First-principles data

[GW (G₀W₀@r2SCAN)] MnCN2 (space group R-3m, no. 166): computed bandgap = 3.7 eV; vs experimental value: band gap 3.4 eV (powder, 295 K, N K-edge X-ray emission and absorption)